Calculated properties

[PW91] monoclinic hafnium(IV) oxide in P2_1/c, (010) face, 5.2 Å slab (remark: doubtful: it includes the strain energy of another functional's geometry): surface formation energy = 2.40 J/m2
[DFT (PBE)] HfZrTiN3 in P3m1, phosphorus on the nitrogen site (P_N) (next to 3 Ti and 3 Zr), 1 out of 12 (remark: doubtful: it includes the strain energy of another functional's geometry): substitution energy E_sub = 3.10 eV
[DFT (PBE)] ordered Sc0.5Al0.5N in P3m1: a-axis lattice constant = 3.317 Å, unit-cell edge length c = 15.83 Å
[revPBE] spinel trisilicon tetranitride: atomic volume = 8.6 Å^3/atom [measured: Si3N4 (P63/m): volume 10.39 Å³/atom (200 K, diffraction)]
[DFT (PBEsol)] W2MoSi6 in C2/m, (100) surface, 17.6 Å film: avg. NN distance rNN = 2.531 Å, film thickness measured between the outermost atomic centers = 17.13 Å, shortest interatomic distance d_min = 2.357 Å
[DFT (r2SCAN)] Pb2ZnO3 in P4mm, aluminum on the zinc site (Al_Zn) (site 1 of 2), 1 out of 4 (remark: doubtful: it includes the strain energy of another functional's geometry): substitution energy E_sub = -1.63 eV
[DFT (PBEsol)] W3CrMo2N6 in R3: atomic volume = 9.6 Å^3/atom
[PBE0@PBE] Mg7ZnO8 in C2/m, neutral O interstitial, 32-atom cell: theoretical width of the largest electronic gap close to EF = 6.065 eV, theoretical electronic gap between occupied and empty levels = 6.065 eV
[DFT (PBEsol)] SrAu2Se4 in I4_1/a, neutral selenium antisite on the gold site (Se_Au), 28 atoms/cell (remark: doubtful): total magnetic moment per cell = 0.442 Bohr magnetons, maximum site-projected spin moment = 0.063 Bohr magnetons
[RPBE] InGaPSb in R3m: DOS within ~0.2 eV of EF = 0.128 states/eV per atom
[HSE06+D3(BJ)] MgZnO2 in P4/mmm, neutral Zn vacancy, 32-atom cell (remark: doubtful): total magnetic moment per cell = 1.995 Bohr magnetons
[DFT (PBEsol)] MgZn4CdO6 in Cm: calculated density = 5.469 g/cm^3, avg. NN distance rNN = 1.987 Å, a-axis lattice constant = 5.719 Å, length of lattice vector b = 9.911 Å, unit-cell edge length c = 5.294 Å, angle between the a and c axes of the conventional cell = 90.11 °
[PBE+D3(BJ)] YCI in C2/m, sheet, 2 layers thick: cleaving energy = 0.28 J/m2
[DFT (PBEsol)] ordered PbTe0.25Se0.75 in C2/m (remark: doubtful: it relaxed to a cell whose proportions differ from the given one's by over 8%): atomic volume = 29.5 Å^3/atom
[DFT (r2SCAN)] Sr4Hf3ZrO12 in P4/m (remark: doubtful: it includes the strain energy of another functional's geometry): formation energy per atom = -3.72 eV atom⁻¹
[DFT (PBE)] yttrium monoaluminate in P3m1: direction-averaged hole mass mh (harmonic mean) = 1.381 m_0
[DFT (PBE)] InAlO3 in C2/m (remark: doubtful): direction-averaged hole mass mh (harmonic mean) = 6.153 m_0
[HSE06@PBE] Ge2Si in Imma, (100) face, film thickness: 7.9 Å, termination: H: ionization potential = 4.85 eV
[r2SCAN+SOC] BAlSb2 in R3m: DOS within ~0.4 eV of EF = 0.053 states/eV per atom
[DFT (PBE)] ordered InSb0.5As0.5 in P-4m2, (100) face, 6.8 Å slab: electron affinity (EA) = 4.33 eV
[DFT (LDA)] 1T-SnSe2 in P-3m1, In substituting for Sn, 1 in 9 (remark: doubtful): total magnetic moment per cell = 0.486 Bohr magnetons, maximum site-projected spin moment = 0.039 Bohr magnetons
[HSE06@PBE] ordered Sn0.5Ge0.5O2 in I4_1md, (110) face, 9.4 Å slab: ionization potential = 9.34 eV
[PET-MAD-S 1.6 (machine-learned potential)] SrGaAl in P-6m2, (11-20) surface, 6.6 Å film: surface formation energy = 1.07 J/m2
[PBE+D3(BJ)] NaI in Fm-3m, (110) surface, 9.0 Å film (remark: doubtful: it includes the strain energy of another functional's geometry): surface formation energy = 0.33 J/m2
[hybrid DFT (HSE06)] cubic caesium tin chloride: theoretical band-gap energy = 1.51 eV [measured: band gap 2.83 eV (cubic perovskite, powder, 300 K, UV-visible diffuse reflectance)]
[DFT (PBE)] Ta2WMoN4 in P-6m2: DOS within ~0.4 eV of EF = 0.318 states/eV per atom
[PBE+D3(BJ)] LaYTe6 in Amm2, sheet, 2 layers thick: DOS within ~0.2 eV of EF = 0.237 states/eV per atom
[PBE0@PBE] InGaAlAs3 in Imm2, (010) face, 10.4 Å slab: theoretical band-gap energy = 2.09 eV
[DFT (PBEsol)] ordered Ge1.5Si1.5N4 in Pm, aluminum on the silicon site (Al_Si) (site 2 of 3), 1 out of 6: substitution energy E_sub = 1.36 eV
[DFT (PBEsol)] WC-type vanadium(III) nitride, (11-20) face, 4.1 Å slab: DOS within ~0.2 eV of EF = 1.011 states/eV per atom
[DFT (PBE)] GeTi2O6 in C2, (001) face, 17.8 Å slab: electron affinity (EA) = 3.64 eV
[PET-OMAD-S (machine-learned potential)] Si4GeC3 in Cm, neutral Si vacancy (site 1 of 4), 32-atom cell, from the pure elements: formation enthalpy = 0.51 eV